DFT results

Within HISS, Cu4Pd4Mn [I4/mmm] is found to have a density of states within about 0.2 eV of the Fermi energy of 0.229 states/eV per atom, a DOS spin polarization near E_F of -7.33 % and a maximum site-projected spin moment of 4.364 Bohr magnetons.
Within DFT-PBEsol, AuCu3Ni2Pt6Co4 [P1] is found to have a mass per unit volume of 15.31 g/cm^3, a nearest-neighbor distance averaged over all atoms of 2.522 Å, a lattice constant a of 4.507 Å, a b-axis length of 5.351 Å, a unit-cell parameter c of 9.474 Å and an average distance from Cu to its 12 nearest neighbors of 2.681 Å.
A gallium dopant on a silicon site in ordered Si0.5Ge0.5 [Pmmn] (substitution level 1/16) was studied in DFT-HSE06, where its calculated widest band gap in the vicinity of the Fermi level equals 0.596 eV and its calculated HOMO-LUMO energy gap ΔE_HL equals 0.000 eV. Measurements on Si0.5Ge0.5 (alloy, amorphous) find an optical gap of 1.45 eV (film, hydrogenated a-Si,Ge:H, about 50 at.% Ge, glow discharge, Tauc plot).
A tin dopant on an arsenic site in Ir2SrAs2 [I4/mmm] (substitution level 1/10) was studied in BEEF-vdW, where its substitutional energy equals 0.5 eV.
CdSn5Te6 [C2/m] was studied in PET-MAD-S 1.6 (machine-learned potential), where its Hill shear modulus equals 19.74 GPa, its Hill Young's modulus E_H equals 50.75 GPa, its Γ-point frequency of the computational cell's topmost phonon branch equals 118.6 1/cm, its VRH Poisson's ratio equals 0.285, its longitudinal wave speed c_L in a polycrystal equals 3.202 km/s and its transverse wave speed c_T in a polycrystalline solid equals 1.755 km/s.
Within MACE-MPA-0 (machine-learned potential), the (100) surface of IrAu2Zn5 [I4/mmm] (4.0 Å film) (remark: doubtful: the cells may differ in a second way, such as a distortion that only some of them made, so their differences needn't come from the stated change) is found to have a surface energy σ of 0.8 J/m2.
A neutral tin-on-germanium antisite defect (site 1 of 2) in ordered Sn0.25Si0.25Ge0.5 [C222] (24-atom supercell) was studied in AM05, where its calculated widest band gap in the vicinity of the Fermi level equals 0.213 eV and its calculated HOMO-LUMO energy gap ΔE_HL equals 0.213 eV.
Within PET-OMat-S (machine-learned potential), a copper dopant on a zinc site (site 1 of 3) in ordered Mg0.5Zn0.5S0.5Se0.5 [Cm] (substitution level 1/9) is found to have a substitutional energy of 1.4 eV.
Hg2AgBSe4 [I-4] was studied in PET-OMat-S+D3(BJ) (machine-learned potential), where its V/N equals 24 Å³/atom.
Within rev-vdW-DF2, a (101)-oriented Cu4RuY5 surface [P4/mmm] (thickness t = 10.0 Å) (remark: doubtful) is found to have a density of states within about 0.2 eV of the Fermi energy of 0.826 states/eV per atom.
Within PET-OMat-S (machine-learned potential), a phosphorus dopant on a sulfur site (site 3 of 3) in ordered CdS0.6Te0.4 [Cm] (substitution level 1/9) is found to have a substitutional energy of 1.6 eV.
Within HSE06+D3(BJ), PtHf3S4Te4 [P2/m] is found to have a density of states within about 0.4 eV of the Fermi energy of 0.200 states/eV per atom.
Within GW (G0W0 from r2SCAN), a (11-20)-oriented AlInBP3 surface [P3m1] (thickness t = 7.4 Å) is found to have a calculated E_g^dir of 2.115 eV.
Within DFT-HSE06, a (010)-oriented ordered Cd0.5Zn0.5S0.5Se0.5 surface [Pm] (thickness t = 18.1 Å) is found to have a calculated E_g of 2.5 eV. In experiments on Cd0.5Zn0.5S0.5Se0.5 (wurtzite, P63mc), the band gap is 2.45 eV (film, 300 K, optical transmission).
Co4ScLa3Ge2Si2 [I4mm] was studied in DFT-r2SCAN, where its bulk modulus B equals 57 GPa.
Within DFT-HSE06, Al2Ru3Ti [Cmmm] is found to have a calculated E_g of 0.0 eV.